Calculated properties

## AlFe2Er(001) slab (#51)
DFT-r2SCAN results
electron work function: 3.64 eV

## Ga2SiO5 (#58)
DFT-r2SCAN results
E_form: -2.42 eV/atom

## Zn2SiO4 phase III
perturbation theory (r2SCAN) results
electronic dielectric constant supplied to AMSET: 3.0

## ZnCu2SiTe3S (#8)
DFT-r2SCAN results
ε∞ (r2SCAN): 9.95

## Pb2K6O5 (#2)
DFT-HSE06 results
calculated band-gap energy: 3.08 eV

## Zr2PtSi2 (C2/m), (10-1) surface
DFT-r2SCAN results
surface energy σ: 2.03 J/m^2

## Zr3Al3C5 (P63/mmc)
DFT-PBEsol results
shear modulus: 161 GPa
elastic modulus (E): 382 GPa
experiment: shear modulus 157 GPa (ceramic), Young's modulus 374 GPa (ceramic)

## MoWB(113) slab (#69)
DFT-PBEsol results
surface energy σ: 3.38 J/m^2

## PrHg6 (P4/mmm), (112) surface
DFT-r2SCAN results
electron work function: 3.81 eV

## MoTi2Ge2 (#127)
DFT-PBEsol results
hardening of the highest Raman-active phonon for 1% linear compression: 18.2 cm^-1

## MgGeP2 (#122)
DFT-r2SCAN results
Debye average elastic wave velocity (vm): 3.78 km s⁻¹
maximum sound velocity over all directions: 6.72 km s⁻¹
minimum acoustic velocity v_min over all propagation directions: 2.58 km s⁻¹
polycrystalline acoustic impedance: 18.8 MRayl
minimum lattice thermal conductivity at 300 K (Cahill model): 0.82 W/(m·K)

## SnNiSc (#189), gap: HSE06, wavelength: 365, period: 100, width: 30, height: 150
an index that was given by hand results
remark: with an index that was given by hand
wire-grid extinction ratio (ER) at λ = 365 nm: 36.6 dB
wire-grid transmittance T at λ = 365 nm: 64 %
n_film(365 nm): 3.12
thin-film extinction coefficient (k) at λ = 365 nm: 2.60

## Cu2SiS3 (#14)
DFT-HSE06 results
calculated direct band gap: 2.78 eV
experiment: Cu2SiS3 (Cc): band gap 2.56 eV (powder)

## FeBaF4 (#36)
DFT-HSE06 results
calculated direct band gap: 4.01 eV

## beta-AuSe, temperature: 300
Boltzmann equation in PET-OMAD, on a structure that the potential relaxed and DFT didn't results
remark: without scattering by electrons
average phonon thermal conductivity at 300 K from Boltzmann transport with an ML potential: 4.09 W/(m·K)
phonon thermal conductivity in the direction of highest conductivity at 300 K from Boltzmann transport calculations with an ML potential: 7.06 W/(m·K)
κL along the lowest-κ direction at 300 K (MLIP, BTE): 1.26 W/(m·K)
ratio of κL along the most conductive direction to that along the least conductive at 300 K (Boltzmann transport, ML interatomic potential): 5.60
average isotopically pure lattice thermal conductivity at 300 K (BTE, machine-learning potential): 4.15 W/(m·K)
κL along a at 300 K (MLIP, BTE): 1.43 W/(m·K)

## FeSrO4 (#88)
DFT-r2SCAN results
crystal density: 4.18 g/cm^3
energy above the convex hull of competing phases: 69 meV per atom
cohesive energy (E_coh): 4.81 eV/atom

## ordered Mg0.5Zn0.5Te (#31)
Boltzmann equation in r2SCAN+rVV10 results
Wigner coherence term as a fraction of the total lattice thermal conductivity at 300 K (r2SCAN, Boltzmann transport): 1.00 %
lattice thermal conductivity anisotropy ratio κ_max/κ_min at 300 K (BTE, r2SCAN): 1.15
lowest directional κL at 300 K (r2SCAN, phonon BTE): 10.35 W/(m·K)
mean relative phonon linewidth at 300 K (BTE, r2SCAN): 1.00 %
direction-averaged lattice thermal conductivity κL at 300 K from dispersion-corrected r2SCAN: 11.0 W/(m·K)

## Mo2SBr2(100) slab (#63)
r2SCAN+rVV10 results
surface energy σ: 0.13 J/m^2

## InHf2N (#194)
DFT-r2SCAN results
E_form: -1.16 eV/atom

## β-V2Mn2O7 (#12)
HSE06, on the structure from r2SCAN+U results
high-frequency relative permittivity: 4.96

## RbSH(001) slab (#11)
DFT-r2SCAN results
surface energy σ: 0.11 J/m^2

## Al4ZnSr3 (#59)
DFT-r2SCAN results
crystal density: 3.23 g/cm^3
energy above the convex hull of competing phases: 14 meV per atom
cohesive energy (E_coh): 2.93 eV/atom
total DOS at the Fermi energy: 0.24 per eV per atom

## CuMoO4-III (P-1)
DFT-r2SCAN results
frequency of the softest optical mode at the Brillouin-zone center: 107 cm^-1

## Al2SiTe (#33)
DFT-HSE06 results
calculated band-gap energy: 1.63 eV

## AlFeSc (#38)
DFT-r2SCAN results
site magnetic moment (max.): 2.53 μ_B
μ_0M_s: 0.41 T
magnitude of the spin polarization at the Fermi level: 16 %
energetic preference for ferromagnetism over the lowest-lying alternative ordering: 4 meV per magnetic atom

## defect chalcopyrite Al2HgTe4(110) slab
r2SCAN+rVV10 results
remark: may be polar
surface energy σ: 0.55 J/m^2

## CuHg2GaTe4 (I-42m)
DFT-HSE06 results
calculated band-gap energy: 0.59 eV

## Fe2Sr3O5 (#71)
Meep, on r2SCAN with the gap of HSE06 results
wire-grid extinction ratio (ER) at λ = 248 nm: 27.5 dB
wire-grid transmittance T at λ = 248 nm: 47 %

## GdS2 (#14)
Boltzmann equation in the hybrid HSE06 results
relative coherence contribution to the lattice thermal conductivity at 300 K (HSE06): 5.81 %
mode-averaged phonon linewidth normalized by frequency at 300 K with the HSE06 hybrid functional: 1.9 %

## Zr8C3O2 (#12)
linear response in r2SCAN results
electron-phonon coupling constant λ: 0.52

## Al2CaSi6O16 (#1)
an optimally tuned hybrid (PBE-based) results
calculated Eg^dir − Eg (optimally tuned hybrid): 0.08 eV
tuned SR EXX fraction: 39.8 %
⟨r²⟩ − ⟨r⟩² of the Wannier function used for tuning: 0.81 Å²

## PtHf6Sb2 (#189)
DFT-r2SCAN results
magnetization M: 0.00 μ_B/atom